First-principles data

formula; symmetry; observed; functional; computed band-gap energy [eV]
Cu2BeSiS4; I-42m; -; r2SCAN; 1.9
Bi3TeBr7; P3m1, #156; -; HSE06+D3; 2.7
orthorhombic silicon disulfide; -; -; HSE06; 3.8
potassium sodium aluminum hydride (KNaAl2H8); R-3m, #166; -; HSE06; 5.9
sodium mercury sulfide (Na2HgS2); Ibam, #72; -; r2SCAN; 1.6
Cs2Li6SeS3; Cm; -; HSE06; 4.1
SrGaSiH; P3m1, #156; -; HSE06; 0.9
lithium tantalum nitride (LiTaN2); I41/amd, #141; -; HSE06; 0.8
zinc tungsten nitride (ZnWN2); P63/mmc, #194; -; HSE06; 0.0
wolframite-type ScNbO4; P2/c; band gap 4.8 eV (monoclinic wolframite-type, powder, UV-vis diffuse reflectance); HSE06; 5.1
lutetium uranium oxide (Lu2UO6); Immm, #71; -; HSE06; 2.8
GeP2S; Pmn21, #31; -; HSE06; 1.0